Compound, Space group, Case, Theory, Remark, Result, experiment
VFe2Pt2, -, "thin (001)-oriented layer, ~8 Å thick ({110} of the parent tetragonal lattice)", mBEEF, doubtful, electronic DOS in a window of about ±0.2 eV centered on the Fermi energy 0.705 states/eV per atom; spin polarization ratio near the Fermi energy -42.93 %; largest on-site spin moment 3.080 μ_B, -
Rb2WClI4Br, I4mm, -, PET-MAD-S 1.6 (machine-learned potential), -, volume 37.2 Å^3/atom, -
Co4Al3Ge, Pmmm, "neutral Ge on the Al site (GeAl) (next to 6 Al and 8 Co), 32-site supercell, all Δμ = 0 relative to the elemental phases", HSE06 hybrid DFT, doubtful: it includes the strain energy of another functional's geometry, defect formation energy 0.63 eV, -
O3-NaTiS2(11-20) surface, -, 10.4 Å thick layer, HSE06 hybrid DFT, doubtful: it includes the strain energy of another functional's geometry, surface energy σ 0.36 J/m², -
SmTl, Pm-3m, "(110) surface, 11.0 Å film", SevenNet-l3i5 (machine-learned potential), -, surface energy σ 0.51 J/m², -
CaAu3Zn3(0001) surface, P6_3/m, 6.3 Å thick layer, PET-OMat-S (machine-learned potential), -, surface energy σ 0.71 J/m², -
LaCoC, P21/c, "(001) surface, 11.1 Å film", DFT-LDA, -, electronic DOS in a window of about ±0.2 eV centered on the Fermi energy 0.740 states/eV per atom, -
Mg2PdBi, P4/mmm, "neutral Pd on the Bi site (PdBi), simulation box of 32 atoms", r2SCAN+SOC, -, electronic DOS in a window of about ±0.4 eV centered on the Fermi energy 0.329 states/eV per atom, -
HfPt2Se3Te3, Cm, -, r2SCAN meta-GGA, doubtful: the gap is so narrow that the bands may be crossed or inverted, computed Eg 0.07 eV, -
Cs2ZnSi, Cmcm, "neutral Cu in an interstitial position (Cu(i)), simulation box of 32 atoms", r2SCAN+D4, -, total spin moment ms of the cell 1 μ_B; largest on-site spin moment 0.093 μ_B, -
Sc2PdCuAl4, Amm2, "Zr substituting for Sc (ZrSc) (next to 10 Al and 3 Cu), site fraction 1/8", HSE06 hybrid DFT, -, electronic DOS in a window of about ±0.4 eV centered on the Fermi energy 0.261 states/eV per atom, -
Li3PdGa2Al3, P-62m, -, r2SCAN meta-GGA, -, cell parameter a 7.383 Å; unit-cell edge length c 2.928 Å; ρ 4.177 g/cm³; ⟨dNN⟩ 2.649 Å; average distance from Pd to its 11 nearest neighbors 2.690 Å, -
MnFeAs, P-62m, "(10-10) surface, 21.4 Å film", HSE06 hybrid DFT, -, net magnetic moment μ 2.04 μ_B/atom, -
Ir2CoNi, I4/mmm, "Zn substituting for Ni (ZnNi), site fraction 1/8", r2SCAN meta-GGA, -, electronic DOS in a window of about ±0.4 eV centered on the Fermi energy 0.999 states/eV per atom; spin polarization ratio near the Fermi energy 3.74 %; largest on-site spin moment 2.250 μ_B, -
NaCl-type NpSe, -, -, r2SCAN meta-GGA, -, formation energy -1.64 eV per atom, -
V8O, P4_2/mnm, -, GAM, -, computed Eg 0.00 eV, -
TiNb2Ga2, -, "thin (100)-oriented layer, ≈14-Å-thick layer, indices in the ordered crystal's lattice basis", HSE06 hybrid DFT, -, computed Eg 0.00 eV, -
CdHg2Te3, Pm, "Ga substituting for Hg (GaHg) (site 3 of 4), site fraction 1/8", DFT (PBEsol), -, ΔE_sub 0.18 eV, -
Ge3S2I2, C2/m, "isolated sheet, 1L nanosheet", rVV10, -, "computed direct gap Eg,dir 1.349 eV", -
CdHgZn6Te8, Cm, "neutral Te vacancy (site 2 of 8), 32-atom cell, from the pure elements", DFT-LDA, doubtful: it includes the strain energy of another functional's geometry, defect formation energy 3.26 eV, -
HfSnPtSe6, -, "Sb substituting for Sn (SbSn) in a sheet, site fraction 1/4", HSE06 hybrid DFT, -, valence band maximum below the vacuum level 5.67 eV, -
L21 TiCo2Al, -, -, DFT (PBEsol), -, cell parameter a 5.762 Å, a = 5.847 Å
Y3Cu9Al2, C2/m, "neutral Cu monovacancy (VCu) (6-fold site), 28-site supercell, all Δμ = 0 relative to the elemental phases", r2SCAN meta-GGA, -, defect formation energy 0.88 eV, -
VIr3, Pm-3m, "Pt substituting for Ir (Pt(Ir)), site fraction 1/24", r2SCAN meta-GGA, -, electronic DOS in a window of about ±0.4 eV centered on the Fermi energy 0.604 states/eV per atom, -